Within BEEF-vdW, 2H-vanadium(IV) telluride is found to have a volume per atom of 27 Å^3/atom. When VTe2 (C2/m) is measured, the volume is 24.47 Å³/atom (diffraction). Hf₃TeSe₅ (P31m) was studied in rev-vdW-DF2, where its lowest zone-centre optic mode frequency (negative when imaginary) equals 59.31 cm-1. Within HSE06+D3(BJ), Hf₃SeS₅ (R3) is found to have a CBM effective mass of 0.55 m₀. NiZn₂Si (I4̄m2) was studied in GGA-PBEsol, where its enthalpy of formation equals -0.1 eV atom⁻¹. Within HSE12, Ti₂AlSi (P4/mmm) is found to have a calculated band gap E_g of 0.0 eV. tetradymite (Bi₂Te₂S) (-3% uniaxial strain along [11-20], other dimensions held) was studied in r²SCAN+rVV10, where its strain energy per atom equals 7.592 meV/atom and its uniaxial normal stress (compression negative) equals -2.621 GPa. Within r²SCAN, BaSiP2O8 (C2/m) (-3% uniaxial strain along [010]) is found to have a volume per atom of 12 Å^3/atom. Within GGA-PBEsol, In3Al2P4N (Imm2) is found to have a volume per atom of 21 Å^3/atom. Cs₃NaSe (Pm3̄m) was studied in mBJ, where its hole eff. mass (directional harmonic avg.) equals 1.307 m₀. MoRu₃ (P6₃/mmc) was studied in HSE, where its calculated band gap E_g equals 0.0 eV. RbKZn₂Sb₂ (P3̄m1) was studied in GGA-PBEsol, where its hole eff. mass (directional harmonic avg.) equals 0.086 m₀, its Voigt–Reuss–Hill shear modulus equals 19.22 GPa, its Hill-averaged Young's modulus equals 46.81 GPa, its elastic stiffness constant C11 equals 84.48 GPa and its elastic stiffness constant C12 equals 25.97 GPa. Nb3W2Mo4 (P-3m1) was studied in GGA-PBEsol, where its bulk elastic modulus equals 258 GPa. BaAu₂O₂ (I4₁/amd) was studied in mTASK, where its CBM effective mass equals 0.20 m₀. Gd₂BiO₂ (I4/mmm) was studied in PBEsol+SOC, where its total magnetic moment per atom equals 2.8 μB/atom. Within r²SCAN, In₃PAsSb (C222) (remark: without LO-TO splitting) is found to have an ω_max(Γ) of 296 cm-1. Within HISS, ZrSnS₂Te₂ (P3m1) (-1.5% uniaxial strain along [11-20]) is found to have a calculated band gap E_g of 0.0 eV.